## AlI3 (P21/c)
MS2 results
calculated bandgap energy: 3.7 eV

## hexagonal sodium antimonide (P6$_3$/mmc, No. 194), structure relaxed with r2SCAN+rVV10
r²SCANh results
calculated bandgap energy: 1.4 eV
experiment: band gap = 1.1 eV (hexagonal, n-type photocathode)

## 1T-chromium ditelluride
rev-vdW-DF2 results
magnetization M: 0.8 μ_B/atom
experiment: saturation moment per atom = 0.5667 μB

## spinel mercury indium sulfide
r²SCAN+rVV10 results
atomization energy per atom: 3.27 eV/atom